Computed values

Calculations on AlNi12P3 [P4/mmm] (under biaxial strain of -0.8% in the (100) plane) with HISS yield a volume of 10 Å³ per atom.
Calculations on Pt3CoGe4 [Pm] with DFT-PBEsol yield a volume of 15 Å³ per atom.
With MACE-MPA-0 (machine-learned potential), we obtain for ScTe [P63/mmc] (under biaxial strain of +1.5% in the (10-10) plane) a volume of 26 Å³ per atom. In experiments on unstrained ScTe (P63/mmc), the volume is 24.71 Å³/atom (293 K, diffraction).
With SevenNet-0+D3(BJ) (machine-learned potential), we obtain for ordered PtS1.6Se0.4 [P-3m1] (at 0.5 GPa) a volume of 18 Å³ per atom.